- TaN [P63/mmc], -1.5% biaxial strain in the (0001) plane: AM05 density of states within about 0.2 eV of the Fermi level 0.219 states/eV per atom, mean Fermi velocity 5.317 10⁵ m/s, energy relative to the unstrained cell 11.98 meV/atom, mean in-plane stress, positive in tension -12.65 GPa
- As2 Ga3 P1 [P3m1, no. 156], strained +1.12% in shear between [1-100] and [0001]: PET-OMat-S (machine-learned potential) energy relative to the unstrained cell 0.312 meV/atom, shear stress 0.399 GPa
- Co1 Mn1 Ni1 Pd1 [Pmm2, no. 25], biaxially strained by -1% in the (010) plane: PBEsol volume 12.1 Å³/atom
- Co2 Ni1 Si6 [P-3m1, no. 164], biaxially strained by -1% in the (0001) plane: r2SCAN+rVV10 density of states within about 0.2 eV of the Fermi level 0.202 states/eV per atom
- ScInO3 [R32], +0.8% uniaxial strain along [11-20]: PBEsol energy relative to the unstrained cell 0.437 meV/atom, uniaxial stress, positive in tension 1.563 GPa
- Hg2 Mg5 O7 [R-3m, no. 166]: optB88-vdW (remark: doubtful) hole mass (harmonic mean over directions) 1.628 m_e
- NaAgCl2 [P4/mmm]: revPBE volume 23.9 Å³/atom
- C2 N2 Nb1 W3 [Pmm2, no. 25]: r2SCAN (remark: doubtful: it includes the strain energy of another functional's geometry) formation energy -0.54 eV/atom
- Ga4 N3 Sb1 [P3m1, no. 156], at 2 GPa: r2SCAN density of states within about 0.2 eV of the Fermi level 0.128 states/eV per atom
- Ni1 Te2 Zn1 [R3m, no. 160]: r2SCAN+rVV10 density of states within about 0.2 eV of the Fermi level 0.748 states/eV per atom, mean Fermi velocity 4.723 10⁵ m/s
- Mn2P2S3Se3 [R3]: LDA largest spin moment on one atom 4.027 μB; vs experiment: MnPS1.5Se1.5 (alloy, layered rhombohedral, MnPSe3 type, R-3): ordered moment = 4.37 μB (for Mn, 15 K, neutron magnetic PDF)
- As5 Ga5 In1 Sb1 [P3m1, no. 156]: PET-OMAD-S (machine-learned potential) volume 24.6 Å³/atom
- CoCu [P-6m2]: SevenNet-0 (machine-learned potential) lowest optical phonon at the zone centre (negative if imaginary) 105.9 cm⁻¹
- Ge2 Hf1 O8 Zr1 [I-4, no. 82]: PBEsol (remark: without LO-TO splitting) highest zone-center phonon frequency 768 cm-1
- As2 Cr1 K1 O7 [C2, no. 5]: SevenNet-0 (machine-learned potential) volume 18.4 Å³/atom
- Mo2 Re1 S8 W1 [P-6m2, no. 187]: PET-OMat-S (machine-learned potential) (remark: doubtful: it includes the strain energy of another functional's geometry) formation energy -0.70 eV/atom
- hcp elemental tantalum: r2SCAN lowest optical phonon at the zone centre (negative if imaginary) -79.81 cm⁻¹
- Al1 Ga2 In3 N6 [Cm, no. 8], under uniaxial strain of -0.5% in the [001] direction: LDA hole mass (harmonic mean over directions) 0.271 m_e
- Li1 O6 Os1 Pb2 [Fm-3m, no. 225]: PBEsol volume 12.1 Å³/atom
- Cu2 Nb1 S6 Ta1 [Pmc2_1, no. 26], under uniaxial strain of +0.8% in the [010] direction: PET-OMAD-S (machine-learned potential) energy relative to the unstrained cell 0.179 meV/atom, uniaxial stress, positive in tension 0.376 GPa
- dialuminum tritelluride [R-3c, no. 167]: LDA (remark: doubtful: the gap is so narrow that the bands may be crossed or inverted) calculated smallest direct gap 0.307 eV; vs experiment: Al2Te3 (hexagonal, P63mc): band gap = 2.3 eV
- Ag1 La1 Nb2 O7 [I-4m2, no. 119], at 2.5 GPa: HSE06+D3(BJ)-ATM calculated band gap 2.17 eV
- Al4GeO8 [C2/m]: LDA mean electron effective mass 0.42 m_e
- Fe3Ni [Fm-3m]: LDA density of states within about 0.2 eV of the Fermi level 1.234 states/eV per atom, mean Fermi velocity 1.983 10⁵ m/s, spin polarisation near the Fermi level -61.91 %, largest spin moment on one atom 2.608 μB
- Cd1 S1 Sn1 Te1 [R3m, no. 160]: HSE06 calculated band gap 0.89 eV
- ilmenite-type lithium metaniobate [R-3, no. 148], biaxially strained by -1.2% in the (10-10) plane: PET-OMAD-S (machine-learned potential) energy relative to the unstrained cell 1.367 meV/atom, mean in-plane stress, positive in tension -1.681 GPa
- Hg4 S1 Se2 Te1 [P3m1, no. 156], cell parameters taken from Cd4SSe2Te: PBE shear modulus (Hill average) 12.16 GPa, Young's modulus (Hill average) 33.60 GPa, elastic constant C11 64.18 GPa, elastic constant C12 42.28 GPa, elastic constant C13 34.49 GPa, elastic constant C33 76.27 GPa
- Mg4 Mn1 O5 [I4/mmm, no. 139], biaxially strained by -1% in the (001) plane: PBEsol net magnetic moment 0.47 μB/atom
- scandium orthoniobate [Cmmm, no. 65], under uniaxial strain of -1.5% in the [010] direction: PBE energy relative to the unstrained cell 2.402 meV/atom, uniaxial stress, positive in tension -4.107 GPa
- Hf2 N8 Ti3 Zr3 [P2/m, no. 10], (001) biaxial strain, ε∥ = -4.5%, ε⊥ = 0: SevenNet-l3i5 (machine-learned potential) energy relative to the unstrained cell 100.7 meV/atom, mean in-plane stress, positive in tension -37.29 GPa
- Ge1 Se1 Sn2 Te2 [P-3m1, no. 164], biaxially strained by -0.5% in the (10-10) plane: LDA energy relative to the unstrained cell 0.423 meV/atom, mean in-plane stress, positive in tension -0.496 GPa
- CrCo2Al [Fm-3m]: PBEsol density of states within about 0.2 eV of the Fermi level 0.967 states/eV per atom, mean Fermi velocity 1.274 10⁵ m/s, spin polarisation near the Fermi level 99.52 %, largest spin moment on one atom 1.496 μB